{"compound": "C2 Hf3 N1", "space_group": "I4/mmm", "system": "Nb dopant on a Hf site (next to 2 C and 4 N), substitution level 1/15", "method": "revTPSS", "remark": "doubtful: it includes the strain energy of another functional's geometry", "substitution energy [eV]": 1.56}
{"compound": "As1 In3 P2", "space_group": "I4̄m2", "system": "(100) surface, 8.5 Å thick", "method": "HSE06@PBE", "ionization energy [eV]": 5.45}
{"compound": "O3 Sn1 Zn1", "space_group": "R3c", "system": "Ga dopant on a Zn site, substitution level 1/8", "method": "PBE", "substitution energy [eV]": -0.35}
{"compound": "Bi2 In2 Ni3", "space_group": "C2/m", "system": "(110) surface, 4.0 Å thick", "method": "r2SCAN", "remark": "doubtful: it includes the strain energy of another functional's geometry", "surface energy [J/m²]": 0.76}
{"compound": "Mo1 Nb1 Se3 Te1", "space_group": "P3m1", "system": "biaxially strained by +0.8% in the ordered crystal's own (0001) plane", "method": "rev-vdW-DF2", "remark": "doubtful", "density of states within about 0.4 eV of the Fermi level [states/eV per atom]": 0.475}
{"compound": "Co1 Ni2 Si6", "space_group": "P3̄m1", "method": "PBEsol", "lattice constant a [Å]": 3.765, "lattice constant c [Å]": 9.329, "density [g/cm³]": 5.000, "mean distance to the nearest neighbour [Å]": 2.292, "shortest distance between two atoms [Å]": 2.268}
{"compound": "PtCoO₂ delafossite", "system": "(112̄0) surface, 5.6 Å thick", "method": "r2SCAN", "density of states within about 0.2 eV of the Fermi level [states/eV per atom]": 0.369}
{"compound": "Hg1 Mg1 S2 Se2 Zn2", "space_group": "P1", "method": "PBE", "formation energy [eV per atom]": -0.72}
{"compound": "Sb2 Se3", "space_group": "Pnma", "system": "ultrathin sheet, 2L", "method": "r2SCAN+D4", "ionization energy [eV]": 5.12, "observed": "Sb2 Se3 (orthorhombic, Pbnm setting, Pnma): ionisation energy 5.13 eV ((100) face, XPS valence band edge and secondary electron cut-off)"}
{"compound": "Sn2GeSeTe2", "space_group": "Cm", "system": "I substituting for Te (site 2 of 4), 25% I", "method": "PBE", "lattice constant a [Å]": 24.05, "lattice constant b [Å]": 4.272, "lattice constant c [Å]": 7.375, "mean distance from the doped site to its 3 nearest neighbours [Å]": 3.236, "change in volume per atom [%]": 1.130}
{"compound": "Pt1 Te1", "space_group": "R3̄m", "system": "Li dopant on a Pt site, substitution level 1/14", "method": "PBE+D3(BJ)", "lattice constant a [Å]": 3.982, "lattice constant c [Å]": 19.46, "mean distance from the doped site to its 6 nearest neighbours [Å]": 2.670, "change in volume per atom [%]": -0.268}
{"compound": "karelianite (V₂O₃)", "system": "(0001) surface, 4.7 Å thick", "method": "PBEsol", "work function [eV]": 3.23, "observed": "V2O3 (R-3c): work function 4.9 eV (average for clean surface)"}
{"compound": "Hf5Al2C3", "space_group": "C2/m", "system": "Cd substituting for Al, 1 in 6", "method": "r2SCAN", "density of states within about 0.4 eV of the Fermi level [states/eV per atom]": 0.302}
{"compound": "Ba1 C2 Cl2 N2 Pb1 S2", "space_group": "Pm", "method": "rev-vdW-DF2", "energy of mixing from BaNCSCl and PbNCSCl in the P21/m structure [meV/atom]": 7.478}
{"compound": "In2GaAlN4", "space_group": "Pm", "system": "neutral N vacancy (next to 1 Ga and 3 In), 32-atom cell", "method": "PBE", "computed widest gap near the Fermi level [eV]": 1.541, "computed gap between filled and empty levels [eV]": 0.000}
{"compound": "Al3 B1 Ga1 In4 N12 Sc3", "space_group": "P3", "system": "neutral interstitial Li, relative to the pure elements, supercell of 24 atoms", "method": "SevenNet-l3i5 (machine-learned potential)", "formation energy [eV]": 0.21}
{"compound": "Al1 In1 O3", "space_group": "R3c", "method": "PBEsol", "remark": "without LO-TO splitting", "highest zone-center phonon [cm⁻¹]": 677}
{"compound": "WTaSeTe3", "space_group": "P3m1", "method": "rev-vdW-DF2", "remark": "doubtful", "density of states within about 0.4 eV of the Fermi level [states/eV per atom]": 0.470}
{"compound": "gamma-Ge₃N₄", "method": "LDA", "computed widest gap near the Fermi level [eV]": 1.958, "computed gap between filled and empty levels [eV]": 1.958}
{"compound": "As2 Zr1", "space_group": "Pnma", "system": "(001) surface, 18.0 Å thick", "method": "PBEsol", "work function [eV]": 4.28}
{"compound": "Bi2Te3-type In₂Te₃", "space_group": "R3̄m", "system": "ultrathin sheet, 2L", "method": "PBE+D3(BJ)", "work function [eV]": 5.22}
{"compound": "WC-type ZrTe", "system": "neutral Te on the Zr site, 36 atoms/cell", "method": "PBEsol", "density of states within about 0.4 eV of the Fermi level [states/eV per atom]": 0.354}
{"compound": "wurtzite AlP", "space_group": "P63mc", "system": "(10-10) surface, 10.0 Å film", "method": "LDA", "electron affinity [eV]": 4.14}
{"compound": "Mo2 Si6 W1", "space_group": "C222", "system": "Ta dopant on a Mo site, dopant: Ta, 25%", "method": "RPBE", "computed gap between filled and empty levels [eV]": 0.000}